{"compound": "ordered Mg0.5Zn0.5WO4", "space_group": "P2", "method": "DFT (LDA)", "E_f [eV atom⁻¹]": -2.71}
{"compound": "Co2IrAl4 intermetallic", "space_group": "R-3m", "method": "DFT-r2SCAN", "E_f [eV atom⁻¹]": -0.56}
{"compound": "manganese aluminum boride MAB phase", "space_group": "Cmmm", "system": "+1.2% isotropic strain within the (100) plane", "observed": "unstrained Mn2AlB2 (Cmmm): band gap 0 eV (metallic, no gap)", "method": "HISS", "calculated band gap [eV]": 0.00}
{"compound": "C20H16Br2", "space_group": "P-1", "system": "+1.6% biaxial strain in the (001) plane, other dimensions held", "method": "rVV10", "remark": "doubtful", "conduction-band effective mass [m_0]": 1.63}
{"compound": "Y3Cu4Ge4 (yttrium copper germanide)", "space_group": "Immm", "method": "vdW-DF-cx", "electronic density of states near the Fermi level (within about 0.4 eV) [states/eV per atom]": 0.244}
{"compound": "SrCu3Ge4O12", "space_group": "Im-3", "method": "DFT (LDA)", "maximum atom-resolved spin moment [μ_B]": 0.579}
{"compound": "Ag2HgSnSe3Te", "space_group": "Cm", "method": "N12", "softest optical mode frequency at q = 0 (negative if unstable) [cm^-1]": 23.46}
{"compound": "Fe5Co6In intermetallic", "space_group": "Immm", "system": "-1.6% isotropic strain within the (001) plane", "method": "DFT-PBEsol", "electronic density of states near the Fermi level (within about 0.4 eV) [states/eV per atom]": 0.831, "spin polarisation near the Fermi level [%]": -58.75, "maximum atom-resolved spin moment [μ_B]": 2.775, "total energy per atom referenced to zero strain [meV atom⁻¹]": 7.421, "mean in-plane normal stress in the tension-positive convention [GPa]": -6.711}